Formula	Theory	Frequency shift per unit pressure of the highest Gamma-point phonon [cm⁻¹ per GPa]	Mode Grüneisen parameter of the highest-frequency zone-center phonon	Pressure derivative of the highest Raman-active phonon frequency [cm⁻¹ per GPa]	Bulk modulus K under hydrostatic loading [GPa]	Highest Γ-point phonon frequency without LO–TO splitting [cm-1]	lab value
triclinic CuWO4	r²SCAN	1.59	0.15	1.59	87	895	highest zone-centre phonon = 905.9 cm⁻¹ (single crystal, Raman scattering)